Compound; Symmetry; System; Functional; Remark; Result; lab value
CaPdAs; P-6m2; -; r²SCAN; -; "density of states within about 0.2 eV of the Fermi level 0.432 states/eV per atom; mean Fermi velocity 6.551 10⁵ m/s; Drude plasma energy (mean over directions) 5.203 eV; Drude plasma energy (in the basal plane) 5.924 eV; Drude plasma energy (along c) 3.319 eV; resistivity times mean free path, ρλ (mean over directions) 13.76 10⁻¹⁶ Ω m²"; -
vanadium diphosphide (VP₂); C2/m; -; vdW-DF; doubtful: it includes the strain energy of another functional's geometry; energy of formation -0.48 eV/atom; -
HgIn4Sb4Se; R3m; -; PBEsol; -; energy of formation -0.11 eV/atom; -
Rb₂Sb₂STe₂Se; P1; -; HSE06; -; calculated band gap 1.85 eV; -
GeBiTe₃; P3̄1m; -; MACE-MPA-0+D3(BJ) (machine-learned potential); -; bulk modulus 33 GPa; -
Y₂HfN₃; C2/m; -; PBEsol; -; density of states within about 0.4 eV of the Fermi level 0.179 states/eV per atom; -
epsilon-titanium(II) oxide; -; biaxially strained by +3% in the (0001) plane; HSE12; -; lowest optical phonon at the zone centre (negative if imaginary) 258.6 cm⁻¹; -
Ru₂O₅; C2/m; -; PBEsol; -; volume 12.6 Å³/atom; -
TiSnTe; P4/nmm; -; OFR2; -; calculated band gap 0.00 eV; -
CaSc₂Pd₃; P4/mmm; -; HSE06; without LO-TO splitting; top optical phonon 229 cm-1; -
PtTe₅; Cmmm; at 3 GPa; rVV10; -; lowest optical phonon at the zone centre (negative if imaginary) 18.21 cm⁻¹; -
zinc-blende boron monophosphide; -; -; r²SCAN; -; volume 11.6 Å³/atom; volume 11.77 Å³/atom (diffraction)
SrCaAg₄S₄; C2/m; -; HSE06; -; energy of formation -1.01 eV/atom; -
Sc₃Zr; P6̄m2; -; HISS+SOC; -; calculated band gap 0.00 eV; -
Pd2CuAl4; P4/mmm; -; PBEsol; -; "lowest optical phonon at the zone centre (negative if imaginary) 99.35 cm⁻¹; resistivity from phonons at 300 K (in the basal plane) 7.262 μΩ cm; resistivity from phonons at 300 K (along c) 8.718 μΩ cm; electron-phonon coupling constant λ 0.361; electrons' mean free path at 300 K 13.45 nm"; -
Sn₄Cd₂SeTe₅; P3m1; keeping the Sn₄Ge₂SeTe₅ lattice; PBEsol; without LO-TO splitting; top optical phonon 138 cm-1; -
ZrTiNi₆; Cmmm; -; HISS+SOC; -; density of states within about 0.4 eV of the Fermi level 0.360 states/eV per atom; -
HfZrAg₂; P4mm; -; r²SCAN; -; volume 19.7 Å³/atom; -
W₂O₂I₇Br; P1; -; rVV10; -; bulk modulus 31 GPa; -
CaPd2As2P2; Immm; -; r²SCAN; -; energy of formation -0.50 eV/atom; -
RbMgSbCl₆; P312; -; PET-OMAD-S (machine-learned potential); -; volume 31.1 Å³/atom; -
MgHg₅Se₄Te₂; P3m1; biaxially strained by -2% in the (0001) plane; LC-ωPBE; -; "calculated smallest direct gap 4.093 eV; energy relative to the unstrained cell 7.661 meV/atom; mean in-plane stress, positive in tension -2.091 GPa"; -
Ca₂Cu₂AsSb; P6̄m2; biaxially strained by +1.2% in the (101̄0) plane; MS-PBEl; -; volume 22.5 Å³/atom; -
Ag₄TeSe; P2₁; -; PBEsol; -; volume 20.6 Å³/atom; -
La₂GaAl₂Ge; Amm2; -; PBEsol; -; volume 23.3 Å³/atom; -
LaCuSb₂; P4/nmm; -; HSE06; doubtful; density of states within about 0.2 eV of the Fermi level 0.203 states/eV per atom; -
2H-stannic sulfide; P3̄m1; biaxially strained by +0.8% in the (101̄0) plane; HSE06+D3; -; calculated band gap 2.46 eV; unstrained SnS2 (CdI2 type, P-3m1): band gap 2.22 eV (single crystal, 300 K, indirect, allowed transitions, optical absorption)
TaMn₃S₈; R3̄m; -; HSE06; doubtful: it includes the strain energy of another functional's geometry; energy of mixing from MnS2 and TaS2 in the R-3m structure 7.536 meV/atom; -
Ga₄AlP₅; I4̄m2; -; PET-OMAD-S (machine-learned potential); -; "shear modulus (Hill average) 44.12 GPa; Young's modulus (Hill average) 111.6 GPa; elastic constant C11 146.7 GPa; elastic constant C12 31.08 GPa; elastic constant C13 59.38 GPa; elastic constant C33 119.1 GPa"; -
Ga₂BP₃; Cmc2₁; ε_[010] = +1.5%, uniaxial; r²SCAN; -; "energy relative to the unstrained cell 2.465 meV/atom; uniaxial stress, positive in tension 3.084 GPa"; -
Ti₆PdIn; Pm3̄; -; PBEsol; -; energy of formation -0.27 eV/atom; -
BeMg₃S₄; P4̄3m; -; HSE06+BSE; -; refractive index at 589 nm with excitons 2.272; -